According to DFT (PBE), GeSi$_{3}$O$_{8}$ (#5) (biaxially strained by -0.75% in the (001) plane) has a volume of 15 Å³/atom.

According to HSE06@PBE, Cs$_{3}$KAg$_{2}$As$_{2}$ (#6) has a calculated smallest direct gap of 1.508 eV.

At the DFT-LDA level, CdHgZn6S8 (P3m1) (remark: doubtful: it includes the strain energy of another functional's geometry) shows a formation energy of -0.8 eV/atom.

At the r2SCAN meta-GGA level, SiGe (#187) ((10-10)-plane biaxial strain: -1.5%, cell clamped out of plane) (remark: without LO-TO splitting) shows a highest zone-center phonon of 491 cm-1. In experiments on Si0.5Ge0.5 (diamond-type random alloy, Fd-3m), the highest zone-centre phonon is 490 cm⁻¹ (film, 300 K, Raman scattering).

At the HSE06@PBE level, CsRbSiBrI$_{5}$ (#44) shows a calculated band gap of 1.0 eV.

At the DFT-LDA level, SiSn (#51) (uniaxial [010] strain of -2%) shows a longest distance from Si to its first shell of neighbours of 2.559 Å and a mean transverse strain of 0.498 %.

According to rev-vdW-DF2, CdGeSb2Se5 (P3m1) (+1% biaxial strain in the (0001) plane) has a volume of 26 Å³/atom.

According to DFT (PBE), NiAg2Hg (C2/m) (-0.8% biaxial strain in the (100) plane) has a calculated band gap of 0.0 eV.

According to rev-vdW-DF2, Pt$_{3}$Se$_{4}$S$_{2}$ (#146) (remark: doubtful) has a density of states within about 0.2 eV of the Fermi level of 0.160 states/eV per atom.

At the DFT (PBE) level, MgCu$_{2}$ZnO$_{4}$ (#156) shows a volume of 12 Å³/atom.

At the HSE06@PBE level, CsLaMoO$_{5}$ (#129) (under 3 GPa pressure) shows a calculated smallest direct gap of 5.040 eV.

According to MACE-MPA-0 (machine-learned potential), LaMn$_{2}$Co$_{3}$ (#191) has a lowest optical phonon at the zone centre (negative if imaginary) of 61.09 cm⁻¹.